Simulation summary

PBEsol predicts that Y3ScO6 (R-3) (remark: doubtful) has a hole effective mass (harmonic mean over directions) of 1.484 m0. r²SCAN predicts that Al4SiC4 (P6_3mc) (at 3 GPa) has a hole effective mass (harmonic mean over directions) of 1.088 m0. r²SCAN predicts that AgInTeSe (P1) (P1 order with 58% unlike pairs) has a hole effective mass (harmonic mean over directions) of 0.155 m0 and an energy relative to the ordered I212121 structure of -0.571 meV/atom. r²SCAN+rVV10 predicts that GeClBr (C2/m) (at 4 GPa) has a hole effective mass (harmonic mean over directions) of 0.938 m0. r²SCAN-L predicts that LuSiO (R-3m) (+2.25% shear strain between [11-20] and [1-100]) has a hole effective mass (harmonic mean over directions) of 0.608 m0. HLE16 predicts that KAu2As (Cmcm) (remark: doubtful) has a hole effective mass (harmonic mean over directions) of 1.022 m0. r²SCAN gives K4AuCuAsP (Cm) (at 2 GPa) (remark: doubtful) a hole effective mass (harmonic mean over directions) of 2.138 m0. rVV10 predicts that InB2N3 (P6_3/m) (at 1 GPa) has a hole effective mass (harmonic mean over directions) of 1.689 m0. GFN1-xTB (tight binding) gives ordered W0.75Mo0.25S2 (Imm2) (at 2 GPa) a hole effective mass (harmonic mean over directions) of 0.685 m0. PBEsol predicts that InAl3As2P2 (Pm) has a hole effective mass (harmonic mean over directions) of 0.253 m0. r²SCAN gives PbMgSe2 (Pmc2_1) a hole effective mass (harmonic mean over directions) of 0.896 m0 and a median energy of optical transitions of 4.803 eV. PBEsol predicts that ordered MgS0.125Se0.875 (P3m1) has a hole effective mass (harmonic mean over directions) of 0.689 m0. r²SCAN predicts that BaCa2GaO4F (I4/mcm) (remark: doubtful) has a hole effective mass (harmonic mean over directions) of 2.369 m0. r²SCAN predicts that Si4SO7 (R3) has a hole effective mass (harmonic mean over directions) of 1.318 m0. TASK gives wurtz-stannite AgCd2GaS4 (-3% biaxial strain in the (001) plane) a hole effective mass (harmonic mean over directions) of 0.683 m0. r²SCAN+D3(BJ) gives thiourea (CH4N2S) (Pnma) (+2.4% uniaxial strain along [001]) a hole effective mass (harmonic mean over directions) of 1.321 m0, an E_strain of 0.346 meV/atom and a uniaxial stress (tension positive) of 0.464 GPa. r²SCAN predicts that keatite (SiO2) (P43212) (-1.5% uniaxial strain along [110]) (remark: doubtful) has a hole effective mass (harmonic mean over directions) of 2.853 m0. HSE06 gives KRb3Li4Te4 (I4mm) (-1.5% biaxial strain in the (001) plane) (remark: doubtful) a hole effective mass (harmonic mean over directions) of 0.758 m0. GLLB-SC gives FeSi2 (Cmce) (-3% biaxial strain in the (100) plane) (remark: doubtful) a hole effective mass (harmonic mean over directions) of 0.913 m0. In experiments on unstrained FeSi2 (Cmce), the hole mass is 0.9 m_e (multi-band fit to Udono's measured conductivity). PBEsol gives RbZnP (P-6m2) a hole effective mass (harmonic mean over directions) of 0.240 m0, a G_Hill of 26.83 GPa, a modulus of elasticity (Hill average) of 65.65 GPa, a C11 of 112.0 GPa and a C12 of 32.86 GPa. rVV10 gives CS14 (R-3m) a hole effective mass (harmonic mean over directions) of 2.870 m0 and a median energy of optical transitions of 4.679 eV. r²SCAN gives ZnB2GeO6 (R-3) (remark: doubtful) a hole effective mass (harmonic mean over directions) of 1.937 m0. mBJ predicts that ilmenite ZnSnO3 (-3% uniaxial strain along [0001]) has a hole effective mass (harmonic mean over directions) of 2.961 m0. vdW-DF3-opt2 gives C2N2 (Pbca) a hole effective mass (harmonic mean over directions) of 3.422 m0. GAM predicts that InBiTa2O8 (I-4) (on the lattice of InBiV2O8) has a hole effective mass (harmonic mean over directions) of 3.543 m0. rVV10 predicts that C26H8I2F14N2O4 (P-1) (remark: doubtful) has a hole effective mass (harmonic mean over directions) of 4.402 m0. PBEsol gives CsYCdCl6 (P312) (on the lattice of CsScCdCl6) (remark: doubtful) a hole effective mass (harmonic mean over directions) of 4.224 m0. r²SCAN predicts that K2CdSnI6 (R3) (+2% biaxial strain in the (0001) plane) has a hole effective mass (harmonic mean over directions) of 0.788 m0, an E_strain of 2.650 meV/atom and a half-trace of the in-plane stress tensor (compression negative) of 0.515 GPa. HSE06+D3 gives C6H2B2Cl2S4 (P-1) (at 2 GPa) (remark: doubtful) a hole effective mass (harmonic mean over directions) of 2.059 m0. LDA gives In4SnSe4 (Pa-3) a hole effective mass (harmonic mean over directions) of 0.287 m0. r²SCAN predicts that LiTaIrAl (F-43m) has a hole effective mass (harmonic mean over directions) of 0.299 m0. r²SCAN gives beta-GaN a hole effective mass (harmonic mean over directions) of 0.377 m0. Experiment gives GaN (wurtzite, P63mc) a hole mass of 0.8 m_e.